Simulation summary

Crystal, Space group, System, expt., Method, Volume [Å3/atom]
In2Al3As2Sb3, R3m, -, -, HSE06, 29
sodium nitrate, R32, -, "NaNO3 (R-3c): volume 12.48 Å³/atom (293 K, diffraction)", r2SCAN, 12
Ta3Li2, I4/mmm, -, -, HSE06, 17
InGa2BP4, R3m, biaxially strained by +0.5% in the (0001) plane, -, LDA, 19
CaAl2C2, P-3m1, -, -, r2SCAN+D4, 13
silver indium telluride, P3m1, -, AgInTe2 (I-42d): volume 33.02 Å³/atom (diffraction), MACE-MPA-0 (machine-learned potential), 35
orthorhombic perovskite bismuth indate, Pna2_1, biaxially strained by +1.2% in the (001) plane, unstrained BiInO3 (Pna21): volume 13.99 Å³/atom (diffraction), SevenNet-l3i5 (machine-learned potential), 15
Ga3NPSb, P1, -, -, SG4, 19